First-principles data

NbZn₂Mg (P4/mmm, #123) | DFT (PBEsol) | elastic Debye temperature: 423.2 K
Ba₂Ag (I4/mcm, #140), lattice fixed to that of Ca₂Ag | DFT (r2SCAN) | lowest optical phonon at the zone centre (negative if imaginary): -35.02 cm⁻¹
InAu₂Al (P4/mmm, #123) | DFT (PBEsol) | volume: 18 Å³ per atom
Ag₄NiAu (P4/mmm, #123), lattice fixed to that of Rh₄NiAu | DFT (r2SCAN) (remark: without LO-TO splitting) | highest zone-center phonon frequency: 287 cm⁻¹
CaSr2As2 (P-3m1) | HSEsol | computed band gap: 1.1 eV
Ca₂CdSeO₆ (R3, #146), lattice fixed to that of Ca₂CdTeO₆ | DFT (LDA) | computed band gap: 1.3 eV
HfSnSSe₃ (P3m1, #156) | HSE06+D3 | computed smallest direct gap: 1.998 eV
Sc2Ga3N5 (Imm2) | r2SCAN0 | volume: 12 Å³ per atom
In₃NP₂ (P6₃mc, #186) | PBEsol+D3(BJ) | computed band gap: 0.0 eV
Hg2Mg4SeTe5 (P3m1), -1.6% uniaxial strain along [11-20] | PET-OMat-S (machine-learned potential) | volume: 34 Å³ per atom
Pb3SnS4 (R-3m), at 4 GPa | hybrid DFT (HSE06) | computed smallest direct gap: 0.233 eV
BaCu₂S₂ (I4₁/amd, #141), -3% (001) biaxial strain, out-of-plane dimension fixed | DFT (PBEsol) | energy relative to the unstrained cell: 12.78 meV/atom | mean in-plane stress, positive in tension: -3.072 GPa
CaCu4Cd (F-43m) | hybrid DFT (HSE06) | Poisson's ratio (Hill average): 0.320 | longitudinal speed of sound in a polycrystal: 4.103 km/s | transverse speed of sound in a polycrystal: 2.112 km/s | elastic Debye temperature: 278.4 K
Fr₂K₂OCl₂ (I4/mmm, #139) | DFT (LDA) | formation energy: -1.7 eV per atom
YNbS4 (C2/c) | DFT (PBEsol) | volume: 21 Å³ per atom
Rb₂NbCl₃F (Immm, #71) | MACE-MPA-0 (machine-learned potential) | bulk modulus: 23 GPa
NaDyS₂ (R3̄m, #166), biaxially strained by -2% in the (112̄0) plane | DFT (PBEsol) | density of states within about 0.2 eV of the Fermi level: 1.468 states/eV per atom | mean Fermi velocity: 0.464 10⁵ m/s | spin polarisation near the Fermi level: -100 % | largest spin moment on one atom: 4.820 μB | energy relative to the unstrained cell: 5.603 meV/atom | mean in-plane stress, positive in tension: -2.116 GPa
HfSn₂Te₆ (P3̄m1, #164) | HSE06+D3(BJ) | volume: 29 Å³ per atom
In₄NPAs₂ (P3m1, #156), biaxially strained by +3% in the (101̄0) plane | WC | density of states within about 0.2 eV of the Fermi level: 0.120 states/eV per atom
Mg2GeZnO4 (Pmm2) | rVV10 | lowest optical phonon at the zone centre (negative if imaginary): -212.8 cm⁻¹
scrutinyite (PbO₂), [001]–[100] shear strain: +2.4% | DFT (r2SCAN) | mean distance to the nearest neighbour: 2.137 Å | shortest distance from O to its first shell of neighbours: 2.129 Å | longest distance from O to its first shell of neighbours: 2.249 Å
2H-WSe₂, at 3 GPa | DFT (LDA) | volume: 19 Å³ per atom [experimental value: WSe2 (P63/mmc) at ambient pressure: volume 20.26 Å³/atom (diffraction)]
elpasolite Cs₂NaLuF₆ | r2SCAN+SOC | formation energy: -3.6 eV per atom
AlGe (Cm, #8) | LAK | density of states within about 0.2 eV of the Fermi level: 0.188 states/eV per atom | mean Fermi velocity: 11.21 10⁵ m/s